First-principles data

C15 ScIr2 (space group Fd-3m) by r²SCAN -> volume 16.6 Å³/atom; vs experimental value: volume 16.53 Å³/atom (diffraction)
Sc₃OsPt₂Sn₃ (space group P6̄2m) by r²SCAN -> volume 19.2 Å³/atom
Rb₄CuCl₅ (space group C2/m) by r2SCAN+rVV10 -> volume 34.3 Å³/atom
CsNaTiO3 (space group Cmcm) by r²SCAN -> volume 15.8 Å³/atom
lithium hexachloroniobate (space group R3̄) by r2SCAN+rVV10 -> volume 22.9 Å³/atom
NpCdPb₂ (space group P4/mmm) by r²SCAN -> volume 27.1 Å³/atom
RbTl₃O₂F₄ (space group Pmc2₁) by r2SCAN+rVV10 -> volume 16.8 Å³/atom
SrAl₂B₂O₇ (space group Cmcm) by r²SCAN -> volume 11.2 Å³/atom; vs experimental value: SrAl2B2O7 (R32): volume 13.84 Å³/atom (diffraction)
NpGa₂Ge (space group P4/mmm) by r²SCAN -> volume 19.4 Å³/atom
AgZnF₃ (space group Pm3̄m) by r2SCAN+rVV10 -> volume 12.5 Å³/atom; vs experimental value: volume 11.77 Å³/atom (diffraction)
MgCuGa (space group Cmcm) by r²SCAN -> volume 15.2 Å³/atom
ThIrSi (space group P4/nmm) by GGA-PBE -> volume 20.2 Å³/atom
CoBe₃Al₂ (space group P6₃/mmc) by r²SCAN -> volume 10.3 Å³/atom
AgSe (space group Fm3̄m) by r²SCAN -> volume 20.5 Å³/atom
NiCu₃As₂ (space group P4mm) by r²SCAN -> volume 13.4 Å³/atom
ScNi₄Al₈ (space group I4/mmm) by r²SCAN -> volume 13.8 Å³/atom